r2SCAN meta-GGA gives Cr6BC3 (Amm2) a heat of formation of -0.05 eV/atom.
r²SCAN+rVV10 shifted to the HSE06 gap predicts that Rb2MnTiS4 (Fddd) has a refractive index extrapolated to infinite wavelength of 2.06, a high-frequency dielectric constant of 4.26, a RI at 589 nm of 2.18, a Δn(λ → ∞) of 0.213, a Δn at 589 nm of 0.249 and a direct-transition absorption onset at α = 1 × 10⁴ cm⁻¹ of 2.69 eV.
r2SCAN meta-GGA predicts that tetragonal V2CoB2 (P4/mbm) has a net magnetic moment μ of 0.48 μB/atom.
r2SCAN meta-GGA gives trigonal La3Ni2Rh2As4 (P-3m1) a bulk modulus B of 111 GPa.
r2SCAN meta-GGA gives orthorhombic PtAl2 (platinum dialuminide) (Pnma) a position of the reflectivity dip of 530 nm and a dip reflectance of 46 %.
r2SCAN meta-GGA gives β-manganous sulfide (F-43m) a separation of the two highest valence bands in the VBM spin channel of 0.00 eV.
r2SCAN meta-GGA predicts that Y10Mn13C18 (I-43m) (remark: metallic, and in good metals electrons carry most of the heat) has a Pugh's ratio B/G of 1.44, a compressional wave velocity of 6.89 km/s, a transverse sound velocity of 4.13 km/s, an average sound speed v_avg of 4.57 km/s, a θD of 582 K and a minimum lattice thermal conductivity of 1.5 W/mK.
r2SCAN meta-GGA predicts that orthorhombic FrAuSn2 (Cmcm) has a DOS(EF) (with SOC) of 0.20 per eV per atom.
r2SCAN meta-GGA gives tetragonal Mg3In13 (P4/mmm) a ⟨V_Bader⟩(Mg) of 8.6 Å³ and a ⟨V_Bader⟩(In) of 28.5 Å³.
r2SCAN meta-GGA predicts that monoclinic Ba2In3Sn (Cm) has a ρλ product along the least favorable axis of 54.3 ×10⁻¹⁶ Ω m².
r²SCAN+rVV10 gives tetragonal Ag2MgInTe4 (I-4) an absorptive part of the interband relative permittivity at 3 eV of 2.9 and an absorptive part of the interband relative permittivity at 5 eV of 8.7.
r2SCAN meta-GGA predicts that tetragonal MgRhAu2 (P4/mmm) has a ρλ product along the least favorable axis of 10.9 ×10⁻¹⁶ Ω m².
r2SCAN meta-GGA predicts that defect stannite zinc gallium sulfide has a me* of 0.25 m₀.
GW (G0W0@r²SCAN) gives orthorhombic RbCu2VS4 (Ama2) a theoretical VBM–CBM gap of 2.02 eV. In experiments on it, the band gap is 1.45 eV (optical measurement).
r2SCAN meta-GGA gives tetragonal Ba2InGa3Sn4 (P-4m2) a DOS(EF) (with SOC) of 0.32 per eV per atom.
r2SCAN meta-GGA gives rhombohedral BaCa2(AsO4)2 (R-3) a ⟨V_Bader⟩(Ba) of 22.3 Å³, a ⟨V_Bader⟩(Ca) of 12.0 Å³, a ⟨V_Bader⟩(As) of 7.5 Å³ and a ⟨V_Bader⟩(O) of 14.3 Å³.